| Crystal | Symmetry | Method | E_form [eV/atom] | experimental value |
|---|---|---|---|---|
| GdRu2 | P6_3/mmc, #194 | r2SCAN+D3 | -0.26 | formation enthalpy -0.2249 eV/atom (powder, direct synthesis calorimetry) |
| trigonal Cs3Bi2Br9 | - | B3LYP | -1.39 | - |
| Cd4P2I3 | Pbca | RPBE | -0.35 | - |
| chalcopyrite AgInSe2 | - | r2SCANh | -0.58 | formation enthalpy -241.8 kJ/mol, or -0.6265 eV/atom |
| Hg3AsS4Br | P63mc | OFR2 | -0.26 | - |